HoNiGa (Pnma): calculated and measured properties

Volume: calculated: r2SCAN 17.39 Å³/atom; PBE 17.76 Å³/atom | measured: 17.76 Å³/atom (diffraction)